Experiment gives GaPO4 (P3121) at ambient pressure a band gap of 7.1 eV. According to r²SCAN, tetragonal gallium phosphate (I41/a, No. 88) (P = 6 GPa) has a computed energy band gap of 4.6 eV.

According to GGA-PBEsol, hexagonal TiZr8 (P6/mmm, No. 191) has a computed energy band gap of 0.0 eV.

According to HSE, Ca2AuO2I (R-3m) (-0.75% biaxial strain in the (10-10) plane) has a computed energy band gap of 2.8 eV.

At the r²SCAN level, hexagonal Ca5Ir3S12 (P-62m, No. 189) (uniaxial [1-100] strain of +0.8%) shows a computed energy band gap of 0.0 eV.